First-principles data

Crystal  Space group  Case  Functional  Remark  Highest-frequency Γ mode without LO–TO splitting [1/cm]  experimental value
Ag₂S  Cmcm  biaxially strained by -1.5% in the (001) plane  RPBE  without LO-TO splitting  282  -
α-Zr  P63/mmc  -3.6% biaxial strain in the (0001) plane, other dimensions held  ADP (force field)  without LO-TO splitting  192  -
GeSi2  P3m1  -  revPBE  without LO-TO splitting  468  -
MgNa₂Se₂  Ibam  -  DFT-PBEsol  without LO-TO splitting  356  -
Cu₃InO₂  R3̄m  under 5 GPa pressure  DFT-PBEsol  without LO-TO splitting  609  -
lonsdaleite Si  -  biaxially strained by +1.2% in the (0001) plane  DFT (r2SCAN)  without LO-TO splitting  508  unstrained Si (4-layer polytype, P63/mmc): highest zone-centre phonon = 516 cm⁻¹ (powder, Raman at room temperature)
GaCu₂ScO₄  P3̄m1  -  SevenNet-l3i5 (machine-learned potential)  without LO-TO splitting  730  -
Sn₃TiO₆  P4/mmm  -  SevenNet-l3i5 (machine-learned potential)  without LO-TO splitting  737  -